First-principles data

1. VTaNbC3 in P-3m1, no. 164, P-3m1 configuration, 33% heteroatomic pairs: PET-MAD-S 1.6 (machine-learned potential) volume 10.5 Å³ per atom
2. akimotoite (magnesium metasilicate), biaxial ε∥ = -1.5%, (0001) plane: rigid-ion Morse (force field) volume 9.0 Å³ per atom [expt.: unstrained MgSiO3 (R-3): volume 8.75 Å³/atom (diffraction)]
3. Pt in Fm-3m: DFT-PBE volume 15.6 Å³ per atom [expt.: volume 15.09 Å³/atom (diffraction)]
4. delafossite CuScO2 in R-3m: SevenNet-0 (machine-learned potential) volume 13.0 Å³ per atom [expt.: volume 12.75 Å³/atom (diffraction)]
5. Ge3Si13 in Cm, -2% uniaxial strain along [100]: SevenNet-0 (machine-learned potential) volume 20.7 Å³ per atom
6. MoRe6Co in P-6m2, no. 187, biaxial ε∥ = +3%, (11-20) plane: MACE-MPA-0 (machine-learned potential) volume 15.0 Å³ per atom
7. In4AlP5 in R3m, -1% biaxial strain in the (0001) plane: GFN1-xTB (tight binding) volume 25.1 Å³ per atom
8. cesium tin(IV) iodide double perovskite, biaxial ε∥ = -2%, (001) plane: WC volume 40.2 Å³ per atom [expt.: unstrained Cs2SnI6 (Fm-3m): volume 43.67 Å³/atom (293 K, diffraction)]
9. ordered GaP0.25As0.5Sb0.25 in P3m1, no. 156: optB88-vdW volume 25.0 Å³ per atom
10. sodium molybdate in Fd-3m, no. 227, -0.5% axial strain in the [001] direction: DFT-PBEsol volume 13.4 Å³ per atom [expt.: unstrained Na2MoO4 (Fd-3m): volume 13.50 Å³/atom (298 K, diffraction)]
11. Ag in C2/m: DFT-PBE volume 17.8 Å³ per atom [expt.: Ag (Fm-3m): volume 17.06 Å³/atom (diffraction)]
12. Fe3Sn in Pm-3m, no. 221: DFT (LDA) volume 12.8 Å³ per atom [expt.: Fe3Sn (P63/mmc): volume 13.98 Å³/atom (diffraction)]
13. GePb2C2 in R3m, no. 160: DFT-PBEsol volume 18.3 Å³ per atom
14. BaSr2MgGe2O8 in P-3m1: SevenNet-0+D3(BJ) (machine-learned potential) volume 14.1 Å³ per atom
15. TiTa2Si6 in C222: PET-OMat-S (machine-learned potential) volume 14.5 Å³ per atom
16. Ti4NiBi2 in I4/mcm: DFT-PBE volume 19.5 Å³ per atom
17. InBAlN3 in P2_1, no. 4, -2.4% axial strain in the [010] direction: MACE-MPA-0 (machine-learned potential) volume 10.0 Å³ per atom
18. TiVO4 in P2_1/c, no. 14, biaxial ε∥ = -1%, (001) plane: DFT-r2SCAN volume 10.0 Å³ per atom
19. ordered Na0.5Li0.5Se in P3m1, no. 156: PBE+D3(BJ)-ATM volume 21.6 Å³ per atom
20. ZrHf2SSe5 in P3m1, no. 156, -0.5% axial strain in the [0001] direction: rVV10 volume 25.2 Å³ per atom
21. AuInSn in P3m1, no. 156: DFT-r2SCAN volume 24.1 Å³ per atom
22. ThCr2Si2-type Ba122: MACE-MPA-0 (machine-learned potential) volume 19.6 Å³ per atom [expt.: volume 20.43 Å³/atom (293 K, diffraction)]
23. ordered ZrGe0.5Si0.5O4 in Cmmm, no. 65: MACE-MPA-0 (machine-learned potential) volume 11.0 Å³ per atom
24. beta-Si3N4 in P63/m, started as P63: non-SCC DFTB (tight binding) volume 10.5 Å³ per atom [expt.: volume 10.39 Å³/atom (150 K, diffraction)]
25. CsCl-type cesium auride in Pm-3m, no. 221: DFT-r2SCAN volume 39.2 Å³ per atom [expt.: volume 38.71 Å³/atom (diffraction)]
26. cubic barium zirconate, -1.2% axial strain in the [111] direction: rigid-ion Morse (force field) volume 14.7 Å³ per atom [expt.: unstrained BaZrO3 (Pm-3m): volume 14.73 Å³/atom (diffraction)]
27. ordered InSe0.75S0.25 in P3m1, no. 156, biaxial ε∥ = -1%, (0001) plane: PBE+D3(BJ) volume 27.9 Å³ per atom
28. ordered AgTa0.5Nb0.5O3 in R3, no. 146: DFT-PBE volume 12.5 Å³ per atom
29. Hf6NbC4N3 in R3m, no. 160, biaxial ε∥ = -1%, (11-20) plane: DFT-r2SCAN volume 11.8 Å³ per atom
30. zirconium monosilicide in Fm-3m, no. 225: DFT-PBEsol volume 19.1 Å³ per atom [expt.: ZrSi (Cmcm): volume 17.49 Å³/atom (diffraction)]
31. ordered Si0.5Ge2.5N4 in Pm, no. 6: DFT-PBE volume 12.4 Å³ per atom
32. rhombohedral potassium niobate, biaxial ε∥ = +2%, (0001) plane: SCAN volume 13.4 Å³ per atom [expt.: unstrained KNbO3 (P4mm): volume 12.98 Å³/atom (diffraction)]